Simulation summary

HfTi₂S₆ in P3̄1m, trigonal by rev-vdW-DF2 => volume 20 Å³ per atom
Cu5Co3PtNi in P4mm by DFT-LDA => density of states within about 0.2 eV of the Fermi level 1.123 states/eV per atom, spin polarisation near the Fermi level -65.14 %, largest spin moment on one atom 1.584 μB
CrAlF₆ in Fm3̄m, cubic, with the lattice vectors of MoAlF₆ by Hartree-Fock => magnetic moment 0.4 μB per atom
PNO₂F₆ in C2/m, monoclinic, -2% isotropic strain within the (001) plane by MACE-MPA-0+D3(BJ) (machine-learned potential) => volume 13 Å³ per atom
MgIn₂ZrN₄ in Pmm2, orthorhombic by LAK => electron effective mass 0.17 electron masses
PbMn2STe2 in Imm2 by PET-OMat-S (machine-learned potential) (remark: not the ground state) => volume 33 Å³ per atom
Hf₃Zr₃Ta₂N₂ in Fmmm, orthorhombic by vdW-DF3-opt2 => density of states within about 0.2 eV of the Fermi level 0.607 states/eV per atom
orthorhombic CdTiO₃ in Pnma, orthorhombic, +1.6% axial strain along [001] at fixed cross-section by EV93 => median energy of the optical transitions 4.900 eV
C4H11NO2Te in Pmn21 by r²SCAN+D3(BJ) => lattice constant a 8.088 Å, lattice constant b 6.920 Å, density 2.259 g/cm³, mean distance to the nearest neighbour 1.217 Å, shortest distance from H to its first shell of neighbours 1.030 Å, longest distance from H to its first shell of neighbours 1.096 Å
LuAuPd₄ in F4̄3m, cubic by DFT (PBEsol) (remark: doubtful) => density of states within about 0.2 eV of the Fermi level 0.608 states/eV per atom
CuIn2AsSe2 in I-4m2 by r²SCAN+SOC => volume 26 Å³ per atom
TaCoNi₂ in Pmmn, orthorhombic by EAM (force field) => lowest optical phonon at the zone centre (negative if imaginary) 110.6 cm⁻¹
Ti₆CSb in R3̄, rhombohedral by HSE06 hybrid DFT => formation energy -0.5 eV per atom
Y4Pd2ZnGa in R-3m by PBEsol+DMFT => largest lasting moment of a d shell in the paramagnet 0.022 μB, largest instantaneous moment of a d shell 0.755 μB, mass enhancement of the quasiparticles 1.006
Hg₅ZnSe₅Te in P3, trigonal, +2% isotropic strain within the (0001) plane by r²SCAN50 => theoretical band gap 2.4 eV
C₂N₂Se in Cmce, orthorhombic by r²SCAN+D3(BJ) => volume 20 Å³ per atom; vs experimental value: C2N2Se (Pbca): volume = 18.94 Å³/atom (200 K, diffraction)
SrPbTeO6 in P312 by HSE06 hybrid DFT (remark: doubtful) => hole mass (harmonic mean over directions) 5.390 m_e
Ti2IrAl5 in C2/m by HSE06 hybrid DFT => density of states within about 0.2 eV of the Fermi level 0.341 states/eV per atom
Mg₃S₂Te in P3̄m1, trigonal, -3% [112̄0] uniaxial strain by CHGNet 0.3.0 (machine-learned potential) => volume 21 Å³ per atom
C₃H₉Br₂ISe in C2/c, monoclinic by PBEsol0 => theoretical smallest direct gap 4.083 eV
K2ZrTiO6 in Cm, -0.8% uniaxial strain along [100] by DD-r²SCANH => theoretical smallest direct gap 5.114 eV
AsBi in C2/m, monoclinic by SevenNet-0 (machine-learned potential) => shear modulus (Hill average) 12.65 GPa, Young's modulus (Hill average) 33.67 GPa, Poisson's ratio (Hill average) 0.331, longitudinal speed of sound in a polycrystal 2.470 km/s, transverse speed of sound in a polycrystal 1.242 km/s, elastic Debye temperature 135.3 K
Ca₃Ag₂In in P4/mmm, tetragonal by rMS-RPBEl => formation energy -0.3 eV per atom
TiPt₃Al₅ in Imm2, orthorhombic, +2% [100] uniaxial strain by PET-OMAD-S (machine-learned potential) => energy relative to the unstrained cell 2.349 meV/atom, uniaxial stress, positive in tension 2.300 GPa